First-principles data

PBE+D3(BJ) gives MgZnBr₄ [P2/m, monoclinic] a volume per atom of 25.7 A^3/atom. PET-OMAD-S (machine-learned potential) gives CdHgZn₂S₄ [P3m1, trigonal] (ε_biax = +1% in the (0001) plane) a volume per atom of 22.3 A^3/atom. r²SCAN+rVV10 gives SrCaMg₄ [P6₃mc, hexagonal] a volume per atom of 29.5 A^3/atom. PBE predicts that RuIr [P-6m2] (-3.6% biaxial strain in the (0001) plane) has a volume per atom of 13.4 A^3/atom. rVV10 predicts that WMo₃Te₈ [Pmm2, orthorhombic] has a volume per atom of 26.6 A^3/atom. PBE+D3(BJ) gives Mo4S7Se [Pm] a volume per atom of 17.6 A^3/atom. PBE+U gives SrCa₃Fe₂O₆ [Cm, monoclinic] a volume per atom of 14.0 A^3/atom. PBEsol predicts that WGe [P-6m2, hexagonal] has a volume per atom of 15.6 A^3/atom. r²SCAN predicts that Sr₂Tl₂NP [Pmmm, orthorhombic] (under an applied pressure of 0.5 GPa) has a volume per atom of 27.7 A^3/atom. PET-OMat-S (machine-learned potential) gives Li₂Br₃ [R-3c, rhombohedral] a volume per atom of 24.1 A^3/atom. When TiPt3 (Pm-3m) is measured, the volume is 14.80 Å³/atom (diffraction). LDA predicts that Cu3Au-type TiPt₃ has a volume per atom of 14.5 A^3/atom. In the lab, Cu (Fm-3m) shows a volume of 11.49 Å³/atom (180 K, diffraction). r²SCAN gives Cu [I4/mmm, tetragonal] a volume per atom of 11.5 A^3/atom. MACE-MPA-0 (machine-learned potential) gives In₂NBr [R3m, rhombohedral] (under an applied pressure of 4 GPa) a volume per atom of 22.9 A^3/atom. r²SCAN gives ZrVO₄ [Pmc2₁, orthorhombic] (FM state) a volume per atom of 17.9 A^3/atom. PBEsol+D3 gives In3P2As [C2221] a volume per atom of 26.3 A^3/atom. Measurements on GaInO3 (P63/mmc) find a volume of 11.42 Å³/atom (diffraction). PET-OMat-S+D3(BJ) (machine-learned potential) predicts that GaInO₃ [R3c, rhombohedral] has a volume per atom of 11.3 A^3/atom. PBEsol predicts that W₂MoSi₆ [C222, orthorhombic] (ε_biax = -1% in the (001) plane) has a volume per atom of 13.1 A^3/atom. rev-vdW-DF2 gives AlB₂N₃ [Cmcm, orthorhombic] a volume per atom of 10.5 A^3/atom. PBE gives Pt₂CuAl [P4/mmm, tetragonal] (ε_biax = +0.5% in the (100) plane) a volume per atom of 14.2 A^3/atom. Measurements on unstrained CaSO4 (Cmcm) find a volume of 12.73 Å³/atom (diffraction). LDA predicts that anhydrite (CaSO₄) [Cmcm, orthorhombic] ([100] axis strained uniaxially by -0.8%) has a volume per atom of 12.1 A^3/atom. Measurements on SrSnO3 (Pnma) at ambient pressure find a volume of 13.07 Å³/atom (diffraction). PBEsol predicts that SrSnO₃ [Pm-3m, cubic] (under an applied pressure of 10 GPa) has a volume per atom of 12.7 A^3/atom. Measurements on NiSi (Pnma) find a volume of 12.09 Å³/atom (diffraction). PET-OMat-S (machine-learned potential) gives NiSi [Pmmn, orthorhombic] a volume per atom of 11.6 A^3/atom. PET-OMat-S (machine-learned potential) gives Hf₂ZrWN₄ [P2/m, monoclinic] a volume per atom of 11.4 A^3/atom. PBEsol gives RbLaCuO₃ [Imm2, orthorhombic] (under an applied pressure of 2 GPa) a volume per atom of 14.9 A^3/atom.